Computed values

Formula & Space group & System & Functional & Remark & Result & measured \\
\hline
Y2Rh2Zn(010) & Immm & 5.8 Å film & PET-OMat-S (machine-learned potential) & - & surface energy 1.29 J/m² & - \\
ZnB2C8N8 & - & ultrathin sheet & DFT (r2SCAN) & - & ionization energy 10.09 eV & - \\
MnFe2PdNi2 & P4mm & (110) surface, 3.7 Å film & PBEsol+DMFT & - & calculated band gap 0.00 eV & - \\
SrZn2GaGe & Fmm2 & - & DFT (r2SCAN) & - & lattice constant a 6.069 Å; lattice constant b 6.080 Å; lattice constant c 10.87 Å; density 5.977 g/cm³; mean distance to the nearest neighbour 2.701 Å; mean distance from Ge to its 5 nearest neighbours 2.595 Å & - \\
YMnC2 & P63/mmc & - & PET-OMat-S (machine-learned potential) & - & shear modulus (Hill average) 104.2 GPa; Young's modulus (Hill average) 244.6 GPa; elastic constant C11 209.0 GPa; elastic constant C12 31.89 GPa; elastic constant C13 91.54 GPa; elastic constant C33 341.8 GPa & - \\
NaLiTi2Ir2Sn2 & P-4m2 & - & hybrid DFT (HSE06) & - & density 9.756 g/cm³; mean distance to the nearest neighbour 2.731 Å; mean distance from Li to its 8 nearest neighbours 2.723 Å; mean distance from Na to its 8 nearest neighbours 2.765 Å & - \\
Ta4Co7Ag & R-3m & neutral Co monovacancy (next to 6 Co), 36-atom cell & BEEF-vdW & - & density of states within about 0.4 eV of the Fermi level 1.441 states/eV per atom; spin polarisation near the Fermi level -9.71 %; net spin moment of the cell 6.879 μB; largest spin moment on one atom 1.135 μB & - \\
YScCu2(110) & P4/mmm & 9.4 Å film & DFT (PBEsol) & doubtful & density of states within about 0.2 eV of the Fermi level 0.981 states/eV per atom & - \\
Sc3Zn2Ga & P-3m1 & neutral Zn-on-Ga antisite defect, 36-atom cell & optPBE-vdW & - & density of states within about 0.4 eV of the Fermi level 0.769 states/eV per atom & - \\
La4Ti2Zn2BiAs3O4 & Fmm2 & - & SevenNet-l3i5 (machine-learned potential) & - & volume 20.5 Å³ per atom & - \\
MoO3-II & P21/m & Zn at the Mo position, 25% Zn & B3PW91 & doubtful & calculated widest gap near the Fermi level 1.779 eV & undoped MoO3 (orthorhombic alpha-MoO3, Pnma): band gap 3.2 eV \\
BaPdSn(001) & P213 & 10.6 Å film & DFT (r2SCAN) & - & density of states within about 0.2 eV of the Fermi level 0.588 states/eV per atom & - \\
Y3SeS2 & P-3m1 & La substituting for Y (next to 6 S), 1 in 12 & hybrid DFT (HSE06) & - & substitution energy -0.27 eV & - \\
CaSn2Bi2 & Cmcm & neutral Bi interstitial, 30-atom cell, from the pure elements & DFT (PBEsol) & - & formation energy 1.16 eV & - \\
Fe2Co2Al & R-3m & (0001) surface, 4.1 Å film & PBEsol+SOC & - & surface energy 2.86 J/m² & - \\
double perovskite Sr2LuBiO6 & - & - & hybrid DFT (HSE06) & - & calculated band gap 3.77 eV & - \\
Nb2ZnAl3 & P63/mmc & (10-10) surface, 13.3 Å film & PET-MAD-S 1.6 (machine-learned potential) & - & surface energy 1.90 J/m² & - \\
SnGe4Se4Te & Cm & neutral Ge monovacancy (site 3 of 4), 30-atom cell, from the pure elements & DFT (PBEsol) & - & formation energy 0.51 eV & - \\
V8GaC4 & P-1 & neutral vanadium monovacancy (site 1 of 4), 26-atom cell & DFT (r2SCAN) & - & density of states within about 0.4 eV of the Fermi level 0.678 states/eV per atom & - \\
YCuP & - & film with its surfaces parallel to the (11-20) planes, about 8 Å thick (on the ordered crystal's own axes), with Co for the outermost Cu & DFT (r2SCAN) & - & calculated band gap 0.00 eV & - \\
CaPb2Br6 & C2/m & ultrathin sheet, 2 layers & rVV10 & - & cleavage energy 0.28 J/m² & - \\
BaScAgS2Se(110) & Cmcm & 7.7 Å film & DFT (r2SCAN) & - & ionization energy 4.72 eV & - \\
Y6PdBi2 & P-62m & (10-10) surface, 14.5 Å film & r²SCAN+D3(BJ)-ATM & - & surface energy 0.97 J/m² & - \\
Y2Pd4Ga3Ge & P-4m2 & neutral Pd-on-Ga antisite defect (5-fold site), 30-atom cell, from the pure elements & DFT (r2SCAN) & - & formation energy 1.14 eV & - \\